| Compound | Space group | measured | Functional | Result |
|---|---|---|---|---|
| wurtzite MgTe | - | - | G₀W₀@r²SCAN (with r²SCAN's spin-orbit coupling added) | calculated minimum direct band gap (G0W0+SOC) 3.88 eV; calculated energy difference between the lowest direct and fundamental quasiparticle gaps (G₀W₀ including spin–orbit coupling) 0.00 eV |
| P2O5 | Fdd2, orthorhombic | volume 12.45 Å³/atom (diffraction) | r²SCAN+rVV10 | mean atomic volume 12.3 Å³ per atom |
| AgZnVO4 | I-4 | - | HSE06 hybrid DFT | calculated band gap E_g 3.77 eV |
| RbAlMo2O8 | P-3m1 | - | the Bethe-Salpeter equation (on r²SCAN's bands) | first bright exciton's total oscillator strength 0.32 per nm³; singlet–triplet energy gap ΔE_ST 457.3 meV; oscillator strength of the first bright exciton along its strongest polarization direction 0.5 per nm³; E_b^BSE (lowest singlet exciton) 2.422 eV; first bright exciton energy above S_1 452 meV; energy of the first non-dark singlet exciton relative to the lowest singlet 155 meV |
| SrGeTeS | Pmn21 | - | r²SCAN with independent particles and HSE06's gap | maximum theoretical power conversion efficiency (PCE) of a solar absorber layer 50 nm thick 27.9 % |
| Li4FeSb2 | P4122 | - | r2SCAN meta-GGA | mean atomic volume 19.0 Å³ per atom |
| Rb3GaF6 | Fm-3m, cubic | - | r2SCAN meta-GGA | magnetic moment 0.00 Bohr magnetons per atom |
| HgAs2Br4 | P-1, triclinic | - | r²SCAN+D4 | mean atomic volume 31.4 Å³ per atom |
| Na2TiWO6 | R3 | - | HSE06 hybrid DFT | calculated smallest valence-to-conduction band separation at the same k-point 3.80 eV; calculated band gap including spin-orbit coupling 3.72 eV; calculated density 5.52 g cm⁻³; formation energy ΔE_cp relative to the most competing phases 28 meV atom⁻¹ |
| SrGa2P2 | P63/mmc, hexagonal | - | HSE06 hybrid DFT | calculated smallest valence-to-conduction band separation at the same k-point 1.20 eV |
| HF | Cmc21, orthorhombic | - | PBEsol, harmonic | softest optical mode frequency at q = 0 in GGA-PBEsol (negative if unstable) 57 cm^-1; highest zone-centre vibrational frequency in PBEsol neglecting LO–TO splitting 2789 cm^-1; PBEsol-calculated frequency of the lowest-lying cell-doubling phonon (negative for an unstable mode) 20 cm^-1; PBEsol minimum phonon frequency ω_min (negative if imaginary, otherwise set to 0) 0 cm^-1; maximum phonon frequency (PBEsol) 2929 cm^-1; PBEsol mean phonon frequency ⟨ω⟩ 854 cm^-1 |
| Pa2O3N | P-4m2, tetragonal | - | DFT (PBE) | ΔE_f -3.16 eV/atom |